Calculated properties

monoclinic NiMn₂Fe [No. 10] by PET-OMat-S (machine-learned potential) (remark: without LO-TO splitting) -> top optical phonon 277 cm-1
CGeSi4 [Imm2] by DFT-PBEsol -> energy of formation 0.25 eV/atom
monoclinic Sn₂Cu₃Ag₃ [No. 6], uniaxial [010] strain of +1.5% by PET-OMAD-S (machine-learned potential) -> energy relative to the unstrained cell 0.630 meV/atom, uniaxial stress, positive in tension 0.953 GPa
HfZr2NbO8 [P2/m] by RPBE -> calculated band gap 0.00 eV
Na3V6N11 [P4bm] by DFT (LDA) -> mean electron mass 1.40 m_e
rhombohedral CdCN₂ (cadmium cyanamide) [No. 166] by MACE-MPA-0 (machine-learned potential) (remark: without LO-TO splitting) -> top optical phonon 2037 cm-1
monoclinic MoBiCrSb₃ [No. 6], under uniaxial strain of +2.4% in the [100] direction, other dimensions fixed by DFT-PBEsol -> mean distance to the nearest neighbour 2.737 Å, shortest distance from Mo to its first shell of neighbours 2.710 Å, longest distance from Mo to its first shell of neighbours 2.818 Å
wurtzite gallium phosphide by PET-MAD-S 1.6 (machine-learned potential) -> volume 20.2 Å³/atom; vs expt.: GaP (F-43m): volume 20.24 Å³/atom (diffraction)
alpha-quartz SiO2 [P3221], -1.2% biaxial strain in the (0001) plane by DFT-PBEsol -> energy relative to the unstrained cell 1.362 meV/atom, mean in-plane stress, positive in tension -0.990 GPa
AlNb₄C₃ MAX phase, uniaxial [11̄00] strain of +0.75% by DFT-PBE -> density of states within about 0.4 eV of the Fermi level 0.286 states/eV per atom
willemite-II Si3N4 [I-43d], at 4 GPa by vdW-DF-cx -> calculated band gap 3.96 eV; vs expt.: Si3N4 (amorphous) at ambient pressure: band gap 5.0 eV (298 K)
hexagonal Al₃LuC₃ [No. 194], using the ScAl₃C₃ cell parameters by DFT-PBEsol -> elastic constant C44 170.9 GPa, Poisson's ratio (Hill average) 0.190, longitudinal speed of sound in a polycrystal 8.287 km/s, transverse speed of sound in a polycrystal 5.127 km/s, elastic Debye temperature 745.4 K
Sc5GaN6 [P-3m1] by MACE-MPA-0 (machine-learned potential) -> bulk modulus 199 GPa
cubic NiFe₃P [No. 221] by DFT-r2SCAN -> net moment 1.64 μB/atom
Sn₃S₂Se₄, ultrathin sheet, strained -0.8% along both in-plane axes by DFT-PBEsol -> hole mass (harmonic mean over directions) 0.404 m_e, energy relative to the unstrained cell 1.629 meV/atom, mean in-plane stress, positive in tension -0.706 N/m
Ru5Si3 [P63/mcm] by PET-OMat-S (machine-learned potential) -> volume 13.5 Å³/atom